Compound & Symmetry & System & expt. & Method & Remark & Result \\
\hline
(110)-oriented Au$_2$SnSr$_3$ surface & No. 123 & slab thickness = 10.7 Å & - & r2SCAN & - & DOS near E$_F$ (about ±0.2 eV) 0.543 states/eV per atom \\
(100)-oriented ferric arsenate surface & No. 31 & slab thickness = 5.8 Å & - & HSE06 & not the ground state & highest spin moment of any atom 4.209 Bohr magnetons \\
Ga$_3$Mg$_2$Pd$_2$ & No. 12 & - & - & MS-PBEl & - & DOS near E$_F$ (about ±0.2 eV) 0.259 states/eV per atom \\
Ge$_3$Si$_5$Sn$_4$ & No. 6 & V$_{\mathrm{Ge}}$ (q = 0) defect (site 2 of 3), relative to the pure elements, supercell of 24 atoms & - & optB88-vdW & doubtful: it includes the strain energy of another functional's geometry & formation enthalpy 0.93 eV \\
FeGe$_3$La & No. 107 & - & volume = 19.01 Å³/atom (295 K, diffraction) & PBEsol & - & average volume per atom 18.3 Å3/atom \\
AsAuSr & No. 187 & - & - & HSE12s & - & calculated band gap E$_g$ 0.00 eV \\
SnC & R-3m & (11-20) surface, 7.1 Å film & - & LDA & - & surface energy σ 0.78 J/m² \\
(11$\bar{2}$0)-oriented C$_2$InZnZr$_4$ surface & No. 187 & slab thickness = 6.6 Å & - & r2SCAN & - & electron work function 3.07 eV \\
(110)-oriented Ta$_2$Te$_4$Ti surface & No. 12 & slab thickness = 6.9 Å & - & PBEsol & - & electron work function 4.45 eV \\
In$_2$La$_2$NiPt$_3$ & No. 156 & - & - & mBEEF & - & DOS near E$_F$ (about ±0.4 eV) 0.520 states/eV per atom \\
BC$_3$FeMn$_3$ & No. 6 & - & - & r2SCAN+rVV10 & - & calculated band gap E$_g$ 0.00 eV \\
Sn$_2$Zn & No. 225 & Hg$_{\mathrm{Zn}}$ defect, 1 out of 8 & - & LDA & - & substitutional energy 0.04 eV \\